Computed values

crystal; space group; method; remark; result; measured
SrAuSi3 (strontium gold silicide); I4mm; r2SCAN; -; cohesive energy (Ec) 4.22 eV per atom; -
double perovskite NbInCa2O6; -; RPBE; -; mean atomic volume 13.2 Å^3/atom; volume 12.52 Å³/atom (diffraction)
spinel Fe2ZnO4; -; revPBE+D3; -; a 8.466 angstrom; a = 8.42 Å (spinel, synthetic)
skutterudite Ru4CeP12; -; rev-vdW-DF2; -; mean atomic volume 15.5 Å^3/atom; -
SrIn2O4 (strontium indium oxide); Pnma; r2SCAN+D4; -; mean atomic volume 13.2 Å^3/atom; volume 13.10 Å³/atom (diffraction)
ZrTe3O8; Ia-3; HSE06; -; computed energy band gap 5.17 eV; -
hcp Sc; P6_3/mmc; HSE06+D3; -; characteristic Debye temperature Θ 436 K; Debye temperature 360 K (calorimetric, low-temperature limit)
LiMgVO4 (lithium magnesium vanadium oxide); Cmcm; r2SCAN; -; static εr 8.9; static permittivity 9.1 (microwave dielectric measurement)
zircon VDyO4; -; revTPSS; -; "aggregate shear modulus 50.0 GPa; Young's modulus (isotropic average) 134 GPa; Poisson coefficient ν in the isotropic approximation 0.335; C11 243 GPa; C12 47.7 GPa; C13 84.5 GPa"; C11 242 GPa (tetragonal I4_1/amd, 298 K, Brillouin scattering), C12 50 GPa (tetragonal I4_1/amd, 298 K, Brillouin scattering)
KF; Fm-3m; PBE0; without LO-TO splitting; highest phonon wavenumber at q = 0 (without LO–TO splitting) 175 cm⁻¹; highest zone-centre phonon 185.8 cm⁻¹
C15 Mo2Zr; Fd-3m; optB86b-vdW; -; "aggregate shear modulus 58.2 GPa; Young's modulus (isotropic average) 159 GPa; Poisson coefficient ν in the isotropic approximation 0.366; C11 265 GPa; C12 165 GPa; C13 165 GPa"; shear modulus 66.1 GPa (C15 Laves, polycrystal, sample with 5% Mo, corrected for porosity, ultrasonic pulse-echo)
CuBaSeF; P4/nmm; r2SCAN; -; cohesive energy (Ec) 4.59 eV per atom; -
alpha-Mn3O4; -; vdW-DF2, under hydrostatic pressure; -; B0 105 GPa; bulk modulus 134 GPa (tetragonal spinel, powder, high-pressure XRD)
Li2ZnGe; F-43m; revPBE; -; mean atomic volume 15.2 Å^3/atom; volume 14.28 Å³/atom (diffraction)
RbSc(SeO3)2; P63mc; PBE0; -; computed smallest direct gap 6.80 eV; optical gap 4.9 eV (298 K, UV-vis diffuse reflectance)
EuPd2Si2 (europium palladium silicide); I4/mmm; HSE06; without LO-TO splitting; highest phonon wavenumber at q = 0 (without LO–TO splitting) 331 cm⁻¹; highest zone-centre phonon 339 cm⁻¹ (tetragonal ThCr2Si2-type, single crystal, 300 K, Raman scattering)
Cr2SiO4; Fddd; PBE; -; "a 5.746 angstrom; cell parameter along the b axis 9.973 angstrom; c-axis lattice parameter 11.039 angstrom"; a = 5.7, b = 9.585, c = 11.165 Å (diffraction, on the paper's own axes)
powellite (MoCaO4); -; LDA; -; "C33 145 GPa; C44 35.7 GPa; C66 41.7 GPa"; C33 128.2 GPa (tetragonal, single crystal, 298 K), C44 36.9 GPa (tetragonal 4/m, single crystal), C66 45.1 GPa (single crystal)
trigonal Cs3Sb2Cl9; P321; vdW-DF2; -; heat of formation -1.68 eV per atom; -
chalcopyrite CdGeP2; I-42d; r2SCAN; of the electrons alone, at long wavelengths; "RI 3.28; linear birefringence 0.0299"; refractive index 3.15 (chalcopyrite, at 10600 nm), size of the birefringence 0.0551 (at 850 nm, optically positive, prism)
CaV2O6 (calcium vanadium oxide); C2/m; PBE; it relaxed far from the starting structure; computed smallest direct gap 2.83 eV; -
CePt2; Fd-3m; SCAN; -; heat of formation -1.24 eV per atom; -
Ag8SnSe6 (silver tin selenide); Pmn2_1; MS2; it relaxed far from the starting structure; heat of formation -0.09 eV per atom; formation enthalpy -320.4 kJ/mol (EMF with Ag4RbI5 solid electrolyte)
D023 Al3Hf; I4/mmm; revPBE+D3; -; heat of formation -0.42 eV per atom; formation enthalpy -148 kJ/mol (powder, 300 K, high-temperature direct drop calorimetry)